Computed values

* ruthenium tetracarbonyl (Ibam): r2SCAN+rVV10 V/N 15 Å³/atom; vs expt.: RuC4O4 (P21/c): volume 16.04 Å³/atom (diffraction)